{"formula": "Bi5SbWO12", "sg": "P1, no. 1", "case": "+4.5% biaxial strain in the (010) plane, other dimensions held", "xc": "DFT (r2SCAN)", "static dielectric constant κ": 32.8}
{"formula": "TiZrHfS6", "sg": "P3m1, no. 156", "xc": "DFT-LDA", "calculated direct gap Eg,dir [eV]": 0.393}
{"formula": "AuCs2Cl", "sg": "Cmcm, no. 63", "xc": "BEEF-vdW", "remark": "doubtful: it relaxed to a cell whose proportions differ from the given one's by over 8%", "V/N [Å^3/atom]": 47.2}
{"formula": "Zn6Te5O", "sg": "P31m, no. 157", "xc": "DFT (PBEsol)", "formation energy per atom [eV per atom]": -0.50}
{"formula": "L10 PtNi", "xc": "DFT (r2SCAN)", "magnetic moment per atom [μB/atom]": 0.64, "experiment": "Ni0.5Pt0.5 (alloy, Fm-3m): saturation moment per atom = 0.22 μB (average moment per atom)"}
{"formula": "Ru2TiHf", "sg": "Fm-3m, no. 225", "case": "-1.2% biaxial strain in the (001) plane", "xc": "hybrid DFT (HSE06)", "density of electronic states g(E) within roughly 0.2 eV on either side of the Fermi level [states/eV per atom]": 0.163, "mean Fermi speed [10⁵ m/s]": 5.112, "strain energy [meV per atom]": 6.855, "average in-plane stress (tensile positive) [GPa]": -6.186}
{"formula": "Sr2TeCl2", "sg": "P-3m1, no. 164", "xc": "DFT-LDA", "V/N [Å^3/atom]": 29.4}
{"formula": "Bi2MgO6", "sg": "P42/mnm, no. 136", "case": "-0.5% biaxial strain in the (001) plane", "xc": "DFT-LDA", "strain energy [meV per atom]": 0.438, "average in-plane stress (tensile positive) [GPa]": -1.098}
{"formula": "SiSbTe3", "sg": "R-3, no. 148", "xc": "DD-r2SCANH", "calculated energy band gap [eV]": 0.96, "experiment": "band gap = 0.6 eV (powder, optical absorption edge)"}
{"formula": "GaNi9Ge2", "sg": "P-3m1, no. 164", "xc": "mBEEF", "remark": "doubtful: it includes the strain energy of another functional's geometry", "Ni3Ge–Ni3Ga mixing energy (Pm-3m endmembers as reference) [meV per atom]": -2.548}
{"formula": "PbIrNb", "sg": "F-43m, no. 216", "xc": "DFT (PBEsol)", "V/N [Å^3/atom]": 20.4}
{"formula": "Ca4SrO5", "sg": "C2/m, no. 12", "case": "-0.8% biaxial strain in the (001) plane", "xc": "rigid-ion Morse (force field)", "strain energy [meV per atom]": 1.187, "average in-plane stress (tensile positive) [GPa]": -1.706}
{"formula": "Hg3ZnS3Se", "sg": "P3m1", "xc": "Stillinger-Weber (force field)", "c44 [GPa]": 21.62, "Hill-averaged Poisson ratio": 0.348, "longitudinal sound velocity vl (polycrystalline) [km s⁻¹]": 3.841, "vt (polycrystal) [km s⁻¹]": 1.854, "Debye temperature from elastic constants [K]": 214.1}
{"formula": "ZnMoNbTi", "sg": "P4mm, no. 99", "case": "-2% uniaxial strain along [001]", "xc": "N12", "density of electronic states g(E) within roughly 0.2 eV on either side of the Fermi level [states/eV per atom]": 0.830, "mean Fermi speed [10⁵ m/s]": 2.897, "strain energy [meV per atom]": 3.451, "applied uniaxial stress (σ > 0 for tension) [GPa]": -3.249}
{"formula": "ZnAuTi", "sg": "P4mm, no. 99", "xc": "hybrid DFT (HSE06)", "formation energy per atom [eV per atom]": -0.31}
{"formula": "RuVNb", "sg": "Cm, no. 8", "xc": "DFT-LDA", "calculated energy band gap [eV]": 0.00}
{"formula": "TaBi2NaO6", "sg": "R3, no. 146", "xc": "mBEEF", "electron effective mass [mₑ]": 1.05}
{"formula": "dhcp palladium", "case": "+1.6% uniaxial strain along [11-20], other dimensions held", "xc": "MEAM (force field)", "remark": "without LO-TO splitting", "highest-frequency Γ mode without LO–TO splitting [cm^-1]": 186}
{"formula": "aluminium antimonate (AlSbO4)", "sg": "P2/c, no. 13", "xc": "DFT (PBEsol)", "remark": "without LO-TO splitting", "highest-frequency Γ mode without LO–TO splitting [cm^-1]": 773}
{"formula": "Zn2Sn3O8", "sg": "C2/m", "xc": "r2SCAN+D3(BJ)", "V/N [Å^3/atom]": 12.2}
{"formula": "SnRu", "sg": "P63/mmc, no. 194", "xc": "BEEF-vdW", "density of electronic states g(E) within roughly 0.2 eV on either side of the Fermi level [states/eV per atom]": 0.844, "mean Fermi speed [10⁵ m/s]": 4.453}
{"formula": "NiPt4Co", "sg": "P4/mmm, no. 123", "case": "+2.25% uniaxial strain along [100], other dimensions held", "xc": "HISS", "magnetic moment per atom [μB/atom]": 0.77}
{"formula": "PtCaBaO3", "sg": "C2/m, no. 12", "xc": "DFT (r2SCAN)", "remark": "doubtful", "electron effective mass [mₑ]": 0.44}
{"formula": "AlIn2P2Sb", "sg": "Cm, no. 8", "case": "on the lattice of In2AlP2As", "xc": "DFT-LDA", "calculated direct gap Eg,dir [eV]": 0.617}
{"formula": "TaZrC", "sg": "P31m", "xc": "DFT (r2SCAN)", "density of electronic states g(E) within roughly 0.2 eV on either side of the Fermi level [states/eV per atom]": 0.634}
{"formula": "Ni5Hf", "sg": "Cmmm, no. 65", "xc": "DFT (PBEsol)", "formation energy per atom [eV per atom]": -0.30}
{"formula": "GeSi7", "sg": "Amm2, no. 38", "xc": "DFT (PBEsol)", "remark": "without LO-TO splitting", "highest-frequency Γ mode without LO–TO splitting [cm^-1]": 500}
{"formula": "RhGeO4", "sg": "Cmmm, no. 65", "case": "-1% uniaxial strain along [010]", "xc": "DFT (r2SCAN)", "length of lattice vector a [Å]": 6.310, "lattice parameter b [Å]": 6.262, "cell length c [Å]": 2.987, "D_calc [g cm⁻³]": 6.741, "average distance from each atom to its closest neighbor [Å]": 1.900, "shortest Rh nearest-neighbour distance [Å]": 1.958}
{"formula": "NbFr2SeCl5", "sg": "I4mm, no. 107", "xc": "hybrid DFT (HSE06)", "calculated energy band gap [eV]": 2.67}
{"formula": "TiAgCuFr2Te4", "sg": "C222, no. 21", "xc": "DFT (r2SCAN)", "frequency of the lowest Γ-point optical mode (negative values denote imaginary frequencies) [cm^-1]": 27.27}
{"formula": "SnSrLa2O6", "sg": "R-3, no. 148", "xc": "mTASK", "direction-averaged hole mass mh (harmonic mean) [mₑ]": 1.151}
{"formula": "Zn2SSe", "sg": "P3m1, no. 156", "case": "+1% biaxial strain in the (0001) plane, other dimensions held", "xc": "DD-RSH-CAM", "calculated energy band gap [eV]": 3.08}